Simulation summary

- TiSnS4 [P-3m1], +1.5% biaxial strain in the (0001) plane: r²SCAN+D3(BJ) mean atomic volume 22 Å^3/atom
- Zn3CdS4 [Pm-3m]: HSE maximum zone-centre phonon frequency ω_max of the modelled cell 305.4 cm⁻¹
- Hf2ZrMoSi2 [Fmm2]: GGA-PBEsol (remark: without LO-TO splitting) ω_max(Γ) 394 cm⁻¹
- FeB-type HfSi [Pnma], at 5 GPa: PET-OMAD-S (machine-learned potential) (remark: without LO-TO splitting) ω_max(Γ) 422 cm⁻¹
- monoclinic PbB2Se3S [C2]: GGA-PBEsol E_f -0.3 eV per atom
- tetragonal K2Mg2PBi [P4mm]: GGA-PBEsol calculated E_gap 0.7 eV
- Sc5InN6 [Pmmm]: HSE (remark: doubtful: it includes the strain energy of another functional's geometry) E_f -1.7 eV per atom
- LiO [P-62m]: r²SCAN mean atomic volume 8 Å^3/atom; vs measured: LiO (P63/mmc): volume 8.37 Å³/atom (diffraction)
- Sc4SSe3Te2 [R3m], on the lattice of In4SSe3Te2: rVV10 min. optical phonon freq. at Γ (imag. as negative) 14.62 cm⁻¹
- orthorhombic KCuO2 [Cmcm]: GGA-PBEsol mean atomic volume 17 Å^3/atom; vs measured: volume 17.39 Å³/atom (diffraction)
- orthorhombic Rh2Ni3 [Immm]: GGA-PBEsol mean atomic volume 12 Å^3/atom
- Cs4BeAs2 [R-3m]: r²SCAN+D3(BJ)-ATM mean atomic volume 43 Å^3/atom
- triclinic NbTe2Br2 [P-1], under biaxial strain of +4.5% in the (001) plane: M06-HF calculated E_gap 5.9 eV
- 1T-NbTe2, [11-20] axis strained uniaxially by +1.5%: r²SCAN+rVV10 mean atomic volume 27 Å^3/atom; vs measured: unstrained NbTe2 (C2/m): volume 26.20 Å³/atom (diffraction)
- monoclinic Ga2SSe2 [Cm]: DD-RSH-CAM calculated smallest valence-to-conduction band gap at the same k-point 2.075 eV
- rhombohedral Mg2Pb3 [R-3m], [0001], [11-20] shear strain component = +3.6%: r²SCAN (remark: without LO-TO splitting) ω_max(Γ) 206 cm⁻¹
- alpha-quartz GeO2 [P3121], [1-100], [11-20] shear strain component = +6.75%: GGA-PBEsol calculated E_gap 3.3 eV; vs measured: unstrained GeO2 (hexagonal, quartz type, P3121): band gap 6.6 eV
- tetragonal MoGaAs [P4/nmm]: GGA-PBEsol (remark: without LO-TO splitting) ω_max(Γ) 298 cm⁻¹
- tetragonal YRu2P2 [I4/mmm], [100], [001] shear strain component = +3.38%: HSEsol calculated E_gap 0.0 eV
- rhombohedral Hf3Al2B4 [R32]: r²SCAN average DOS within approximately ±0.4 eV of the Fermi level 0.127 states/eV per atom, maximum zone-centre phonon frequency ω_max of the modelled cell 748.0 cm⁻¹
- BaSrHgSb2 [Cmc21]: MACE-MPA-0 (machine-learned potential) E_f -0.8 eV per atom
- hexagonal CsScS2 [P63/mmc], under 3 GPa pressure: r²SCAN relative volume change -5.175 %
- trigonal Sr2LaFe3O9 [P-3m1]: r²SCAN average DOS within approximately ±0.4 eV of the Fermi level 0.219 states/eV per atom, spin polarisation in the vicinity of the Fermi level -10.45 %, largest atomic spin magnetic moment 3.413 Bohr magnetons; vs measured: Sr2LaFe3O9 (phase not stated): ordered moment 2.8 μB (for Fe, Fe5+ site, charge-ordered state, approximate, neutron diffraction)
- monoclinic InGaAlVAs4 [Pm], +2.4% strain along the [100] axis, no transverse cell relaxation: r²SCAN largest atomic spin magnetic moment 1.947 Bohr magnetons, energy relative to the unstrained structure 4.796 meV per atom, uniaxial normal stress (compression negative) 2.598 GPa
- monoclinic GaAlB2P4 [Pm]: LDA (VWN) calculated smallest valence-to-conduction band gap at the same k-point 0.567 eV
- cubic WRu2Zn [Fm-3m]: HSE mean atomic volume 14 Å^3/atom
- rhombohedral Sc2N [R-3m]: r²SCAN+rVV10 (remark: doubtful: it includes the strain energy of another functional's geometry) relative energy vs. the P63mc polymorph 4.77 meV per atom
- tetragonal In5GaAs6 [P-4m2]: B3PW91 calculated E_gap 0.7 eV
- AuPt [P-6m2]: r²SCAN (remark: without LO-TO splitting) ω_max(Γ) 125 cm⁻¹
- Pb4SnS4Se [R3m]: GGA-PBEsol min. optical phonon freq. at Γ (imag. as negative) 33.86 cm⁻¹
- monoclinic Sn2TeSe5S [Cm]: rVV10 E_f -0.2 eV per atom
- tetragonal In4NPAs2 [I-4]: HSE E_f -0.2 eV per atom